DFT results

HfTe2 [P-3m1] by r2SCAN+rVV10 → cell volume per atom 30.9 A^3/atom
orthorhombic RuCuAl4 [Cmmm] by optB88-vdW → cell volume per atom 14.4 A^3/atom
monoclinic ordered AlP0.2As0.4Sb0.4 [Cm], +1.2% strain applied along the [001] axis by PBE → cell volume per atom 25.5 A^3/atom
tetragonal AgSrAs [P4_2/mmc] by PBEsol → cell volume per atom 30.9 A^3/atom; vs experimental value: AgSrAs (P63/mmc): volume 24.55 Å³/atom (diffraction)